formula, space group, case, functional, remark, cell volume per atom [Å³/atom], lab value
PbCdSn₂Se₄, P2/m, -, r2SCAN+SOC, -, 26.7, -
Al5P3BiSb, R3m, -, GGA-PBEsol, -, 24.0, -
Mg2SnGeP4, I-4, -, PET-OMAD-S (machine-learned potential), -, 23.4, -
CaCu2, Imma, -, r²SCAN, -, 18.2, -
V2Pd8NiRu, C2/m, -, r²SCAN, -, 14.0, -
zirconium monotelluride, P4/nmm, "biaxial ε_∥ = +2.4%, (001) plane", DFT-LDA, -, 23.7, unstrained ZrTe (P-6m2): volume = 23.68 Å³/atom (diffraction)
magnesium germanide, P-62m, -, r²SCAN, -, 19.9, -
gray selenium, -, "biaxial ε_∥ = -2%, (0001) plane", PET-OMAD-S+D3(BJ) (machine-learned potential), doubtful: it relaxed to a cell whose proportions differ from the given one's by over 8%, 21.8, unstrained Se (P3221): volume = 27.10 Å³/atom (diffraction)
ScZrZn, P4/nmm, -, r2SCAN+D3(BJ)-ATM, -, 20.3, -
HfSnS2Te2, P-3m1, -, vdW-DF3-opt1, -, 25.7, -
In₂Al₃P₂Sb₃, R3m, P = 2 GPa, CAM-B3LYP, -, 26.9, -
SrGeF, R-3m, -, r²SCAN, -, 20.8, -